crystal  space group  theory  Reuss bulk modulus KR at 300 K (r2SCAN) [GPa]  experimental value
BaZnO2  P3121  r2SCAN, Reuss's bound at 300 K  89.0  -
Cu3Ag  P4/nmm  r2SCAN, Reuss's bound at 300 K  128.0  -
Ca₂HfO₄  Pbam  r2SCAN, Reuss's bound at 300 K  128.4  -
Ga4AsP3  P-43m  r2SCAN, Reuss's bound at 300 K  81.6  -
MgZn₂BeO₄  I4̄2m  r2SCAN, Reuss's bound at 300 K  152.4  -
V₆MnGa  Pm3̄  r2SCAN, Reuss's bound at 300 K  159.7  -
alpha-SnO  -  r2SCAN+rVV10, Reuss's bound at 300 K  27.5  bulk modulus 35 GPa
ZrFe4Al  F-43m  r2SCAN, Reuss's bound at 300 K  113.3  -
TiFeSb  F-43m  r2SCAN, Reuss's bound at 300 K  96.2  -
MnPd₂  Pnma  r2SCAN, Reuss's bound at 300 K  144.4  -
NiSn  P6₃/mmc  r2SCAN, Reuss's bound at 300 K  118.9  -
B2 NiAl  Pm3̄m  r2SCAN, Reuss's bound at 300 K  168.3  bulk modulus 158 GPa